Calculated properties

tetragonal B3As2Sb (space group I-4m2, no. 119) was studied in PET-OMAD-S (machine-learned potential), where its bulk modulus equals 120 GPa. Within DFT (PBEsol), Al2BP3 (space group I-4m2) (-0.5% uniaxial strain along [100]) is found to have a lattice constant c of 16.04 Å, a density of 2.539 g/cm³, a mean distance to the nearest neighbour of 2.197 Å, a shortest distance from B to its first shell of neighbours of 2.082 Å, a longest distance from B to its first shell of neighbours of 2.089 Å and a mean transverse strain of 0.102 %. antifluorite Na2Se (space group Fm-3m) was studied in DFT (PBEsol), where its Poisson's ratio (Hill average) equals 0.249, its longitudinal speed of sound in a polycrystal equals 4.135 km/s, its transverse speed of sound in a polycrystal equals 2.391 km/s and its elastic Debye temperature equals 266.9 K. trigonal ordered Cd0.5Zn0.5Te (space group P3m1, no. 156) was studied in DFT (PBEsol), where its elastic constant C13 equals 28.32 GPa, its elastic constant C33 equals 86.75 GPa, its elastic constant C44 equals 14.71 GPa, its Poisson's ratio (Hill average) equals 0.326, its longitudinal speed of sound in a polycrystal equals 3.425 km/s and its transverse speed of sound in a polycrystal equals 1.739 km/s. tetragonal Rh-Ir-Al compound RhIrAl2 (space group P4/mmm, no. 123) was studied in DFT (PBEsol), where its density equals 10.93 g/cm³, its mean distance to the nearest neighbour equals 2.577 Å, its lattice constant a equals 2.981 Å, its lattice constant c equals 5.967 Å and its mean distance from the Ir site to its 8 nearest neighbours equals 2.593 Å. rhombohedral MgSiS3 (space group R-3, no. 148) was studied in DFT (PBEsol), where its long-wavelength refractive index (mean over directions) equals 2.720. Within r2SCAN meta-GGA, tetragonal Ti2NbCN2 (space group I4mm, no. 107) is found to have a density of 6.230 g/cm³, a mean distance to the nearest neighbour of 2.111 Å, a lattice constant a of 3.055 Å, a lattice constant c of 13.06 Å and a mean distance from the Nb site to its 6 nearest neighbours of 2.174 Å. As measured, ScSe (Fm-3m) has a volume of 20.09 Å³/atom (diffraction). rock-salt ScSe (space group Fm-3m) was studied in SevenNet-l3i5 (machine-learned potential), where its volume equals 21 Å³/atom.